DFT results

Formula; Symmetry; System; Functional; Remark; Result; experiment
RhCo; P4/mmm; -; PET-OMat-S (machine-learned potential); -; minimum optical phonon frequency ω_min at the Γ point (imaginary modes negative) 180.5 cm⁻¹; -
perovskite lanthanum lutetium oxide; -; Ba_La center, 1 in 8; DFT-r2SCAN; -; "cell parameter a 6.005 Å; b-axis lattice constant 8.387 Å; c lattice constant 5.852 Å; ⟨d⟩ from the doped site to its 8 NNs 2.841 Å; ΔV_atom/V_atom 0.687 %"; -
thorium nitride fluoride; R-3m, no. 166; -; DFT-PBEsol; -; E_form -2.89 eV atom⁻¹; -
pentamolybdenum trisilicide; C2/c, no. 15; Au_Mo center (6-fold site), 1 in 20; HISS; -; density of states within about 0.4 eV of the Fermi energy 0.433 states/eV per atom; -
B6 Hf1 Sc2; P6/mmm, no. 191; -; DFT-HSE06; -; density of states within about 0.4 eV of the Fermi energy 0.202 states/eV per atom; -
Ba3 Ge2 Te6; I4/mmm, no. 139; neutral N_i center, 33-atom cell; DFT (LDA); doubtful: the average over energy may be far from the value at the Fermi level itself, and can even change the other way; density of states within about 0.4 eV of the Fermi energy 0.327 states/eV per atom; -
Al2 As4 Ba2 Sr1; C2/m, no. 12; -; PET-OMat-S (machine-learned potential); -; bulk elastic modulus 36 GPa; -
Cu3 La4 O4 S4; Fmm2, no. 42; neutral V_O center (site 2 of 2), 30-atom cell; DFT-HSE06; -; density of states within about 0.4 eV of the Fermi energy 0.000 states/eV per atom; -
Mo2 Pt5 Rh2(100) surface; C2/m, no. 12; 16.5 Å film; DFT-HSE06; -; density of states within about 0.2 eV of the Fermi energy 0.612 states/eV per atom; -
In2 Ti3(10-11) surface; R-3m, no. 166; 11.7 Å film; DFT-PBEsol; -; "density of states within about 0.2 eV of the Fermi energy 1.206 states/eV per atom; spin polarization near EF -18.27 %; maximum local spin moment 0.553 μ_B"; -
ZnGa3Al12; P4/mmm; Cd substituting for Al (site 3 of 5), 1 in 24; DFT-r2SCAN; -; density of states within about 0.4 eV of the Fermi energy 0.337 states/eV per atom; -
LaAg5F8; I-4m2; Au substituting for Ag (site 2 of 2), 1 in 10; DFT-PBEsol; -; "calculated maximum gap around the Fermi energy 1.092 eV; calculated electronic gap between occupied and empty levels 1.092 eV"; -
SrIrO3; P63mc; -; DFT (LDA); -; density of states within about 0.4 eV of the Fermi energy 0.431 states/eV per atom; -
Co4Cu3PtNi6; P1; -; EAM (force field); -; "G_VRH 71.98 GPa; VRH Young's modulus 190.1 GPa; maximum phonon frequency at Γ (simulation cell) 307.9 cm⁻¹; alloy formation enthalpy from the C2/m parent compounds Co2Pt2Ni3 and Co2Cu2Ni3 -8.353 meV per atom; isotropic Poisson ratio (VRH) 0.321; polycrystalline longitudinal elastic wave velocity vl 5.156 km/s"; -
vanadium(111) surface; Im-3m, no. 229; 16.2 Å film; HSE12; -; work function φ 4.03 eV; V (Im-3m): work function 4.3 eV
Ga1 In2 Se2 Te1; -; neutral V_Ga center (next to 1 In and 3 Te) in a sheet, 36-atom cell; DFT-HSE06; -; "calculated maximum gap around the Fermi energy 1.393 eV; total magnetic moment per cell 1 μ_B; maximum local spin moment 0.424 μ_B"; -
Ag1 Cs3 K2 Sb2; R-3m, no. 166; -; DFT-r2SCAN; -; "cell parameter a 6.267 Å; c lattice constant 29.52 Å"; -
In1 Ni1 Y2; -; (110) surface slab, about 7 Å thick (on the ordered crystal's own axes), with Al for the outermost In; DFT-HSE06; -; density of states within about 0.2 eV of the Fermi energy 0.625 states/eV per atom; -
S4 Sn1 V1; Imma, no. 74; -; MACE-MPA-0 (machine-learned potential); -; volume 21.6 A^3/atom; -
CoNi2Al4; C2/m; (100) surface, 4.4 Å film; DFT-r2SCAN; -; "nearest-neighbor distance averaged over all atoms 2.384 Å; distance between the top and bottom atomic planes of the slab 3.331 Å; shortest interatomic distance d_min 2.339 Å"; -
Mo3 Re1 S4 Se4; P3m1, no. 156; Te_Se center (site 3 of 4), 1 in 12; r2SCAN+D3(BJ); -; "cell parameter a 3.247 Å; c lattice constant 25.28 Å; ⟨d⟩ from the doped site to its 3 NNs 2.696 Å; ΔV_atom/V_atom 1.216 %"; -
Ca4 In3 Mg1; R-3m, no. 166; -; vdW-DF-cx; -; density of states within about 0.4 eV of the Fermi energy 0.505 states/eV per atom; -
Cu1 Mg2 Sc1; C2/m, no. 12; Cd_Mg center (12-fold site), 1 in 16; DFT-HSE06; -; ΔE_sub -0.40 eV; -
N7 Nb4 Ta3; I4/mmm, no. 139; -; r2SCAN-L; -; density of states within about 0.4 eV of the Fermi energy 0.439 states/eV per atom; -